1. Y2MgAl (P4/mmm): HSE12s (remark: without LO-TO splitting) maximum zone-center phonon frequency (no LO-TO splitting) 237 cm⁻¹
2. SrAl2C2 (P-3m1), +0.5% (0001) biaxial strain: DFT (PBEsol) (remark: without LO-TO splitting) maximum zone-center phonon frequency (no LO-TO splitting) 557 cm⁻¹
3. YSc2InN4 (Cmmm), +1% (001) biaxial strain: PET-OMAD-S (machine-learned potential) volume 12.5 Å³/atom
4. ZrMoSe3Te (P3m1), +1% (0001) biaxial strain: TPSS calculated bandgap 0.00 eV
5. SrCaI4 (Cmmm): DFT (r2SCAN) direction-averaged optical dielectric constant 3.305, mean long-wavelength refractive index 1.818
6. Cd3Al2Te6 (R3): DFT (PBEsol) Θ_D (elastic) 162.9 K
7. Zr6Cr3Ir2Au (Cmmm): DFT (r2SCAN) calculated density 9.893 g/cc, mean nearest-neighbour distance 2.822 Å, unit-cell parameter a 4.686 Å, lattice parameter b 13.99 Å, c-axis length 6.578 Å, mean Au-site bond distance (CN = 14) 3.070 Å
8. PtTe2 (P-3m1): rev-vdW-DF2 (remark: without LO-TO splitting) maximum zone-center phonon frequency (no LO-TO splitting) 165 cm⁻¹
9. Zn3SSe2 (Cc): DFT (r2SCAN) volume 21.6 Å³/atom
10. TaCoCu4 (F-43m), in the TaIrCu4 lattice: DFT (r2SCAN) (remark: without LO-TO splitting) maximum zone-center phonon frequency (no LO-TO splitting) 395 cm⁻¹
11. AlN (P42/mnm), +1% biaxial strain in the (110) plane: DFT (r2SCAN) volume 11.0 Å³/atom [experimental value: unstrained AlN (P63mc): volume 10.43 Å³/atom (diffraction)]
12. RbKAuAs (P2_1/m): DD-PBE0 calculated minimum direct band gap 1.760 eV